DFT results

Formula & Space group & System & Method & Calculated VBM–CBM gap [eV] & measured \\
\hline
AlGaO$_3$ & Cm, #8 & - & r²SCAN+D4 & 3.96 & AlGaO3 (alloy, R-3c): band gap = 6.45 eV (film, XPS energy-loss onset) \\
FeTiLa$_2$O$_6$ & Fm-3m, #225 & - & GGA-PBE & 0.00 & - \\
ZnPbS$_2$ & R-3m, #166 & at 6 GPa & HSE06 & 0.52 & - \\
Al$_3$PAs$_2$ & I-4m2, #119 & +1.2% uniaxial strain along [001] & WC & 1.38 & - \\
Sn$_2$LaKO$_6$ & P4/mmm, #123 & - & HSE03 & 2.44 & - \\
WTiSe2Te2 & P3m1 & - & vdW-DF2 & 0.00 & - \\
AlInBN$_3$ & P3m1, #156 & - & HSEsol & 2.22 & - \\
titanium nitride & - & +2.25% biaxial strain in the (001) plane & revTPSS & 0.00 & unstrained TiN (rock-salt (B1), Fm-3m): band gap = 0 eV (a metal, no gap) \\
MnCr$_3$Si$_4$ & R3, #146 & +0.8% biaxial strain in the (0001) plane & LAK & 0.00 & - \\
GeSnSe4 & - & sheet, on the lattice of ZrSnSe4 & revPBE & 0.22 & - \\
Ag & Fm-3m & at 3 GPa & PW91 & 0.00 & Ag (Fm-3m) at ambient pressure: band gap = 0 eV (a metal, no gap) \\
Co$_4$GeSi$_3$ & R3, #146 & +2% uniaxial strain along [11-20] & GGA-PBEsol & 0.00 & - \\
Fe$_3$PtCo$_3$W & P-4m2, #115 & - & GGA-PBEsol & 0.00 & - \\
PbSnAu$_2$Li$_4$ & R3m, #160 & on the lattice of Li4Au2GaPb & GGA-PBEsol & 0.00 & - \\
Ga$_2$In$_2$SSe$_3$ & - & 2D sheet, -1.5% biaxial strain in its plane & HSE06@PBE & 2.77 & - \\
Mg2CdZn5O8 & Cm & +1% biaxial strain in the (001) plane, other dimensions held & GGA-PBEsol & 0.80 & - \\
Bi2SSeTe & R3m, no. 160 & - & r²SCAN+D3(BJ) & 0.38 & - \\
Hg$_2$CdTe$_3$ & Imm2, #44 & - & B3LYP & 0.77 & - \\
L12 NiAu$_3$ & - & at 2 GPa & GGA-PBEsol & 0.00 & - \\
Nb2MoWS8 & - & sheet, +0.5% biaxial strain in its plane & LDA & 0.00 & - \\
SnGe3S2Se2 & Imm2 & at 2 GPa & LAK & 0.46 & - \\
dolomite-type CaB$_2$SnO$_6$ & - & - & HSE06@PBE & 5.45 & - \\
GaInN$_2$ & P-4m2, #115 & - & PBE0 & 1.95 & In0.5Ga0.5N (alloy, wurtzite, P63mc): band gap = 1.75 eV (film, 295 K, optical absorption) \\
BaNiS2 & P4/nmm & - & GGA-PBEsol & 0.00 & - \\